Simulation summary

[LDA] Rb2PtH4 (I4/mmm): mean atomic volume = 19.0 A^3/atom
[PET-MAD-S 1.6 (machine-learned potential)] TaN (P-62m), at 4 GPa: mean atomic volume = 11.3 A^3/atom; vs observed: TaN (P-62m) at ambient pressure: volume 11.34 Å³/atom (diffraction)
[ωB97X] YSO (Cmce): mean atomic volume = 16.9 A^3/atom
[PET-OMat-S (machine-learned potential)] Y2CoSn3 (Cm): mean atomic volume = 23.5 A^3/atom